Computed values

PBEsol gives a (010)-oriented CdZnSe$_{2}$ surface (Cm) (film thickness 8.3 Å) a surface energy of 0.31 J/m2. SevenNet-l3i5 (machine-learned potential) predicts that Cu has an atomic volume of 11.8 Å³ per atom. When it is measured, the volume is 11.50 Å³/atom (diffraction). PET-OMAD-S (machine-learned potential) predicts that HfZr$_{2}$CN$_{2}$ (Imm2) has a formation energy of -1.69 eV atom⁻¹. HSE06@PBE predicts that a (10$\bar{1}$0)-oriented 2H-AuAlO$_{2}$ surface (film thickness 5.1 Å) has a theoretical lowest direct bandgap of 3.338 eV. SevenNet-l3i5 (machine-learned potential) gives substitutional Cl on the Te site in Mo$_{2}$S$_{2}$SeTe (P3m1) (1 of 4 replaced) (remark: doubtful: it includes the strain energy of another functional's geometry) a substitutional energy of -1.04 eV. PBE predicts that a (110)-oriented HfZrN$_{2}$ surface (P4/mmm) (film thickness 6.9 Å) has a DOS within ~0.2 eV of E$_{F}$ of 0.333 states/eV per atom. r2SCAN predicts that a (11$\bar{2}$0)-oriented NbTiN$_{2}$ surface (P3m1) (film thickness 4.8 Å) (remark: doubtful) has a DOS within ~0.2 eV of E$_{F}$ of 0.201 states/eV per atom. PBE gives a (010)-oriented TiVO$_{4}$ surface (Pmn2$_{1}$) (film thickness 7.4 Å) an average nearest-neighbor distance ⟨d$_{NN}$⟩ of 1.824 Å, a slab thickness between the outermost nuclei of 5.907 Å and a closest atom–atom distance of 1.699 Å.